compound  space group  system  method  mean atomic volume [A^3/atom]  experiment
HfN4Nb2Ta  P4mm  -  PET-OMat-S (machine-learned potential)  11  -
hexagonal B2Nb  -  -  LDA  9  -
ordered In0.5Al0.5Sb  P-4m2  -1.5% biaxial strain in the (001) plane  LDA  31  -
Na2O  Fm-3m  -1% uniaxial strain along [001]  PBEsol  14  unstrained Na2O (Fm-3m): volume = 14.25 Å³/atom (diffraction)
GaRh  P213  -  PBEsol  14  GaRh (Pm-3m): volume = 13.55 Å³/atom (diffraction)
zincblende AlP  -  -  PBEsol  21  -
Pt2Al3  P-3m1  -0.5% uniaxial strain along [0001]  PBE  16  -
AlB3P4  P-43m  -  WC  14  -
NiSn2  P-3m1  -  PBEsol  20  -
Zr  Fm-3m  -  PBEsol  22  Zr (Im-3m): volume = 23.72 Å³/atom (diffraction)
cubic AlSb  -  -1.5% uniaxial strain along [110]  MACE-MPA-0 (machine-learned potential)  30  unstrained AlSb (F-43m): volume = 28.86 Å³/atom (diffraction)
As3BGaIn  Imm2  -  PET-OMat-S (machine-learned potential)  22  -
BN  F-43m  +2.4% uniaxial strain along [110]  PBEsol  6  unstrained BN (F-43m): volume = 5.91 Å³/atom (diffraction)
HfN3Zr2  P-3m1  -  PBEsol  12  -
TiAl3-type Ga3Nb  -  +0.75% biaxial strain in the (001) plane  PBE  16  unstrained Ga3Nb (I4/mmm): volume = 15.69 Å³/atom (diffraction)
As2CaMg2  P-3m1  at 2 GPa  PBEsol  22  As2CaMg2 (P-3m1) at ambient pressure: volume = 23.26 Å³/atom (diffraction)